Computed values

stannite-type copper zinc silicon sulfide; hybrid DFT (HSE06); net magnetic moment μ 0.00 μB per atom
Au11V6O26 [P-1]; r²SCAN+U (remark: the magnetic order is undecided); net magnetic moment μ 0.02 μB per atom
Ag2V2O7 [C2/c, No. 15], gap: HSE06, wavelength: 327, period: 90, width: 27, height: 134; Meep, on r²SCAN+U with the gap of HSE06; polarization extinction ratio (PER) of the wire grid at 327 nm 3.7 dB; wire-grid transmission for the passed polarisation at 327 nm 86 %
BaYAgTe3 [Cmcm]; Boltzmann equation in r²SCAN; wave-like tunneling fraction of the lattice thermal conductivity at 300 K from the Boltzmann transport equation with r2SCAN 9.72 %; r2SCAN Boltzmann-transport lattice thermal conductivity anisotropy (highest/lowest direction) at 300 K 2.09; κ_lat along the lowest-conductivity axis (T = 300 K, BTE, r²SCAN) 0.82 W/(m·K); ⟨Γ/ω⟩ (phonon BTE, r2SCAN, 300 K) 2.75 %; isotropic average of the lattice thermal conductivity tensor at 300 K (Boltzmann transport, r2SCAN meta-GGA) 1.18 W/(m·K); mean phonon thermal conductivity κ_ph at 300 K and 50 nm grain size calculated with the r2SCAN functional 0.8 W/(m·K)
CaGdPd2As2 [Pmn21]; DFT (r2SCAN); density ρ 7.85 g/cm3; energy relative to competing phases 19 meV atom⁻¹; atomization energy per atom 4.50 eV per atom; Fermi-level density of states 0.40 per eV per atom
ordered Cd0.8Zn0.2S(510) [Cmc21, No. 36]; DFT (r2SCAN); surface energy per unit area 0.43 J/m2
LaMoO3 [Pnma, No. 62], temperature: 300; Boltzmann equation in r²SCAN+U; mean phonon Γ/ω at 300 K (r2SCAN+U BTE) 2.20 %; relative contribution of phonon coherences to the lattice thermal conductivity at 300 K (BTE, r2SCAN+U) 7.14 %
CaBe2As2 [P-3m1], (10-11) surface; DFT (r2SCAN); surface energy per unit area 0.47 J/m2
CaLa2TiO6 [P21/c, No. 14]; first-order quasi-harmonic phonons in HSE06 (with r²SCAN's k-mesh correction); vibrationally corrected HSE06 volume V at T = 300 K 13.67 A^3/atom; fraction of the positive contribution to thermal expansion canceled by modes with negative Grüneisen parameters at 300 K (HSE06) 0.00 %
Ba2In [Pnma, No. 62]; r²SCAN+rVV10; calculated band gap 0.00 eV
KSnP [P63mc, No. 186]; hybrid DFT (HSE06); calculated band gap 1.46 eV
Mg3SeS2 [Cc, No. 9]; an independent-particle absorption spectrum (r²SCAN+rVV10, shifted to G0W0's gap); Abbe number 30.6; absorption onset (α = 1 μm⁻¹) 5.18 eV; static birefringence Δn (IPA) 0.000; variation of the optical absorption onset with polarisation 0.09 eV; long-wavelength refractive index (IPA) 1.93; ion-clamped dielectric constant within the independent-particle approximation (IPA) 3.72
ε-dititanium nitride [P42/mnm, No. 136]; DFT (PBEsol); room-temperature resistivity 20.2 μΩ-cm
Fe4Ni5 [I4/mmm, No. 139]; DFT (r2SCAN); K_0 198 GPa
Cu2MnTi3Se8 [R-3m]; DFT (r2SCAN); net magnetic moment μ 0.35 μB per atom
CuIn2PSe2 [I-4m2]; DFT (r2SCAN); V/N 25.0 A^3/atom
BaSm2CoO5 [Immm]; r²SCAN+U; heat of formation -3.08 eV per atom
Ni2V4O9 [Cc, No. 9]; hybrid DFT (HSE06); calculated band gap 1.91 eV
Na8SnO6 [P63cm, No. 185]; DFT (r2SCAN); net magnetic moment μ 0.00 μB per atom
orthorhombic barium digermanide; r²SCAN+rVV10; a-axis lattice thermal conductivity at 300 K (r2SCAN, phonon BTE) 1.03 W/(m·K); BTE-calculated b-direction phonon thermal conductivity κ_ph at 300 K in r2SCAN 1.31 W/(m·K); c-axis lattice thermal conductivity at 300 K from the Boltzmann transport equation with r2SCAN 1.17 W/(m·K); phonon MFP at 50% of cumulative κ_L at 300 K from the Boltzmann transport equation with r2SCAN 24.9 nm; direction-averaged phonon thermal conductivity of the isotopically pure crystal at 300 K from the Boltzmann transport equation with r2SCAN 1.18 W/(m·K); four-phonon scattering rate of heat-carrying phonons normalized to their total rate at 300 K (Boltzmann equation, r2SCAN functional) 9.2 %
Sn4SbSe7 [Cm, No. 8]; DFT (PBEsol); density ρ 6.07 g/cm3; energy relative to competing phases 27 meV atom⁻¹; Fermi-level density of states 0.34 per eV per atom
KPrTe4 [P4/nbm, No. 125]; DD-r²SCANH (remark: 4f levels left out); calculated band gap 1.01 eV
CaFe2O4-type BaLa2O4; DFT (r2SCAN); net magnetic moment μ 0.00 μB per atom
MgIrF6 [R-3, No. 148]; DFT (r2SCAN) (remark: the magnetic order is undecided); largest local moment 0.52 μ_B; μ_0M 0.12 T; magnetic energy difference ΔE = E_other − E_FM (lowest-energy other order) 0.0 meV per magnetic atom
BiSb4S8 [F-43m, No. 216]; r²SCAN+rVV10; V/N 28.0 A^3/atom
AgMg2InSe4 [Cm]; DFT (r2SCAN); heat of formation -0.98 eV per atom
ordered InAs0.25P0.75 [Amm2, No. 38]; DD-RSH-CAM with spin-orbit coupling; calculated E_g^dir − E_g (DD-RSH-CAM) 0.00 eV
ThSbTe [P4/nmm, No. 129]; r²SCAN+rVV10, with independent particles; film k at 248 nm 2.57; Re(ñ) of the film at 248 nm 2.18
ScAlGe [Cmcm, No. 63]; r²SCAN, from the optical spectrum; ω_p,intra 4.08 eV
La2CrO6 [C2/c, No. 15]; hybrid DFT (HSE06); calculated minimum direct energy gap 3.30 eV; vs expt.: band gap 2.39 eV (powder, diffuse reflectance absorption edge)
Mg2GaSbO6 [R3, No. 146]; hybrid DFT (HSE06); calculated minimum direct energy gap 4.61 eV
spinel cobalt ferrite [Fd-3m, No. 227]; r²SCAN+U; V/N 10.8 A^3/atom